Computed values

Compound & Symmetry & System & Theory & Remark & Result & measured \\
\hline
InAl$_{2}$GaP$_{4}$ & Cm, No. 8 & - & DFT (PBEsol) & - & m$_{e}$* 0.23 mₑ & - \\
orthorhombic MgSiN$_{2}$(010) surface & - & slab thickness = 12.9 Å & DFT (PBEsol) & - & calculated electronic band gap 3.0 eV & bulk MgSiN2 (wurtzite-type superstructure, orthorhombic, Pna21): band gap = 5.6 eV (powder, X-ray absorption and emission spectroscopy) \\
Sn$_{2}$GePb(11-20) surface & P3m1, No. 156 & slab thickness = 6.7 Å & DFT (PBEsol) & - & calculated electronic band gap 0.0 eV & - \\
ε-FeSi-type NiSi & - & - & WC & doubtful: it includes the strain energy of another functional's geometry & enthalpy of formation -0.5 eV per atom & NiSi (Pnma): formation enthalpy = -89.6 kJ/mol, or -0.464 eV/atom (298 K) \\
Si2CGe & P-4m2 & Bi substituting for Ge, 1 in 8 & DFT-LDA & - & electronic density of states near the Fermi level (within about 0.4 eV) 0.251 states/eV per atom & - \\
SnSi$_{3}$CGe$_{3}$ & R3m, No. 160 & neutral antisite silicon on the carbon sublattice, supercell of 32 atoms & DFT (PBE) & - & electronic density of states near the Fermi level (within about 0.4 eV) 0.053 states/eV per atom & - \\
monoclinic ZnWO$_{4}$(001) surface & - & slab thickness = 7.4 Å & PET-OMat-S (machine-learned potential) & - & E$_{surf}$ 1.1 J m⁻² & - \\
Ni$_{6}$Cu$_{2}$AgIn$_{3}$ & P-6m2, No. 187 & - & DFT (PBEsol) & - & enthalpy of formation 0.1 eV per atom & - \\
NaSbTe2 & R-3m & neutral Te interstitial, 28-atom cell & PBE0@PBE & - & calculated maximum bandgap in the neighbourhood of the Fermi energy 1.823 eV; calculated highest occupied to lowest unoccupied eigenvalue gap 1.823 eV & undoped NaSbTe2 (alloy, Fm-3m): band gap = 0.47 eV \\
ScCuSi & P-62m & (10-10) surface, 11.0 Å film & DFT (PBEsol) & - & workfunction 3.2 eV & - \\
Si$_{5}$GeN$_{8}$ & Pm, No. 6 & - & SCAN & - & calculated electronic band gap 4.4 eV & - \\
orthorhombic GeS & - & 2D sheet, 1-layer & rev-vdW-DF2 & - & electron affinity 3.5 eV & GeS (Pnma): electron affinity = 4.11 eV (photoemission ionisation energy minus band gap) \\
TaNbO$_{3}$Se & P31m, No. 157 & - & vdW-DF-C09 & - & electronic density of states near the Fermi level (within about 0.4 eV) 0.659 states/eV per atom & - \\
PtAsF & P3m1 & - & DFT-LDA & - & directional harmonic mean hole mass ⟨1/m$_{h}$*⟩⁻¹ 0.352 mₑ & - \\
Ga3AlAsP2Sb & Cm & - & DFT (PBE) & - & average bond length from P to its 4 closest atoms 2.434 Å & - \\
wurtzite GaN(10-10) surface & P6$_{3}$mc, No. 186 & slab thickness = 11.0 Å & DFT (PBEsol) & - & mean NN distance 1.892 Å; z$_{max}$ − z$_{min}$ of the slab's atomic positions 9.176 Å; minimum distance between any two atoms 1.813 Å & - \\
AlIn$_{3}$Sb$_{4}$ & P-43m, No. 215 & - & DFT (PBE) & doubtful & highest phonon frequency at q = 0 for the cell used in the calculation 268.9 cm-1 & - \\
MgCdZn2O4 & P3m1 & (11-20) surface, 8.3 Å film & DFT (PBEsol) & - & calculated electronic band gap 1.3 eV & - \\
CoNi$_{3}$Al$_{4}$ & Im-3m, No. 229 & - & MEAM (force field) & - & E$_{mix}$ (ref. CoAl and NiAl, both Pm-3m) 45.25 meV/atom & - \\
RuTeSe & P2$_{1}$3, No. 198 & - & WC & - & mean atomic volume 20 Å³ per atom & - \\
CdZnGeO$_{4}$ & Imma, No. 74 & - & RPBE & doubtful: it includes the strain energy of another functional's geometry & enthalpy of formation -1.2 eV per atom & - \\
GeSiCSn & Pm, No. 6 & boron-on-carbon substitution (next to 3 Si and 1 Sn), with 16.7% boron & r2SCAN meta-GGA & - & electronic density of states near the Fermi level (within about 0.4 eV) 0.076 states/eV per atom & - \\
CoNiSi & Pnma, No. 62 & - & DFT (PBE) & - & enthalpy of formation -0.4 eV per atom & - \\
BiSbSe$_{2}$Te & - & 2D sheet & HSE06 hybrid DFT & - & electron affinity 4.8 eV & - \\